Calculated properties

At the r2SCAN+rVV10 level, rhombohedral GeAs2S4 [R-3m] shows a density of 4.147 g/cm³, a mean distance to the nearest neighbour of 2.553 Å, a lattice constant a of 3.655 Å, a lattice constant c of 36.41 Å and a mean distance from the As site to its 6 nearest neighbours of 2.599 Å.
According to HSE06+BSE, cubic calcium hexafluorotitanate [Fm-3m] has a binding energy of the lowest direct exciton of 3.777 eV, an energy of the lowest bright exciton of 4.527 eV and a refractive index at 589 nm with excitons of 1.563.
At the PBEsol level, orthorhombic CuAu [Pmma] (remark: without LO-TO splitting) shows a highest zone-center phonon of 199 cm⁻¹.
According to HSE06, orthorhombic WMoSiGe3 [Amm2] has a density of states within about 0.2 eV of the Fermi level of 0.065 states/eV per atom.
At the r2SCAN level, ScBiAs2O8 [Pnc2] shows a mean distance from Sc to its 8 nearest neighbours of 2.304 Å.
According to SevenNet-0 (machine-learned potential), Tl3GaP4 [Pm] has a bulk modulus of 56 GPa.
According to HSEsol+SOC, hexagonal Ti5Zr [P-62m] has a density of states within about 0.2 eV of the Fermi level of 0.649 states/eV per atom.
At the r2SCAN level, In7P3Bi2Sb2 [R3m] shows a volume of 31.8 Å³ per atom.
At the r2SCAN level, hexagonal NaGeAs [P6_3mc] shows a hole mass (harmonic mean over directions) of 0.354 m_e.
According to r2SCAN, trigonal Co2SnSi2 [P-3m1] has a density of states within about 0.2 eV of the Fermi level of 0.343 states/eV per atom.
According to PBEsol+SOC, trigonal BaFeSO6 [P312] has a largest spin moment on one atom of 1.658 μB and a largest orbital moment on one atom, in size of 0.001 μB.
At the PBEsol level, monoclinic Hf3NbPdIn [Pm] shows a density of states within about 0.4 eV of the Fermi level of 0.808 states/eV per atom and a highest zone-centre vibration of the computed cell of 200.9 cm⁻¹.
According to LAK, full-Heusler ZrNi2Sn has a density of states within about 0.2 eV of the Fermi level of 0.565 states/eV per atom and a mean Fermi velocity of 3.682 10⁵ m/s.
At the HISS level, tetragonal vanadium diantimonide [I4/mcm] (-3% (110) biaxial strain) shows a calculated band gap of 0.00 eV.
At the HSE06 level, RbRhTe2 [P-3m1] shows a calculated band gap of 0.99 eV.
According to PBEsol, tetragonal RbMgAgTe2 [I-4m2] has a static dielectric constant of 11.4.
According to HSE06, tetragonal BaCoNiSb2 [I-4m2] (remark: doubtful: it relaxed to a cell whose proportions differ from the given one's by over 8%) has a lowest optical phonon at the zone centre (negative if imaginary) of 51.36 cm⁻¹.
According to PBEsol, SrLaZnNbO6 [P1] (on the lattice of BaLaZnNbO6) (remark: without LO-TO splitting) has a highest zone-center phonon of 727 cm⁻¹.
According to r2SCAN, hexagonal Ba3Sr3B2P2O6 [P-6m2] has a volume of 20.8 Å³ per atom.
At the HSE06 level, MgCu2GeTe4 [I-42m] (+1.5% biaxial strain in the (001) plane) shows a calculated smallest direct gap of 0.924 eV, an energy relative to the unstrained cell of 2.254 meV/atom and a mean in-plane stress, positive in tension of 0.875 GPa.
At the HSE06 level, tetragonal Ni3FeAl4 [P4/mmm] shows a calculated band gap of 0.00 eV.
According to HSE06, beta-hafnium molybdate [C2/c] (under uniaxial strain of +3% in the [100] direction) has a lattice constant a of 11.67 Å, a lattice constant b of 7.849 Å, a lattice constant c of 7.468 Å, a density of 5.781 g/cm³, a mean distance to the nearest neighbour of 1.816 Å and a shortest distance from Mo to its first shell of neighbours of 1.663 Å. Experimentally, HfMo2O8 (C2/c) has a = 11.414, b = 7.91, c = 7.439 Å (powder X-ray diffraction, on the paper's own axes).
According to r2SCAN, WCu3 [Pm-3m] (on the lattice of WRu3) has a magnetic moment of 0.48 μB per atom.
At the vdW-DF-C09 level, rhombohedral iridium [R-3m] shows a calculated band gap of 0.00 eV. Experiment gives Ir (Fm-3m) a band gap of 0 eV (a metal, no gap).
According to PET-OMat-S (machine-learned potential), tetragonal AgAlGeSe4 [I-4] has a volume of 26.3 Å³ per atom.
At the HSE06 level, tetragonal Y2VPO8 [I-4m2] shows a calculated smallest direct gap of 4.675 eV.
At the mBEEF level, ZrMo2N3 [P4/nmm] shows a density of states within about 0.4 eV of the Fermi level of 0.506 states/eV per atom.
According to r2SCAN, hexagonal barium nickelate [P6_3mc] (under uniaxial strain of +1.5% in the [11-20] direction) (remark: doubtful) has a lowest optical phonon at the zone centre (negative if imaginary) of 29.70 cm⁻¹, a mean electronic relative permittivity of 5.522 and a long-wavelength refractive index (mean over directions) of 2.350.
According to r2SCANh, rhombohedral thallium hexafluoroarsenate [R-3] (+1.5% (11-20) biaxial strain) has a calculated band gap of 6.27 eV.
According to EAM (force field), orthorhombic Zr2Fe2Al [Immm] (+3% [100] uniaxial strain, lateral dimensions fixed) has a lowest optical phonon at the zone centre (negative if imaginary) of 64.78 cm⁻¹.
At the LAK level, trigonal Th2N2Se [P-3m1] (under uniaxial strain of +2% in the [1-100] direction) shows a calculated smallest direct gap of 2.065 eV.
According to r2SCAN, tetragonal Hf5ZrAs8 [I-4] has a formation energy of -0.94 eV per atom.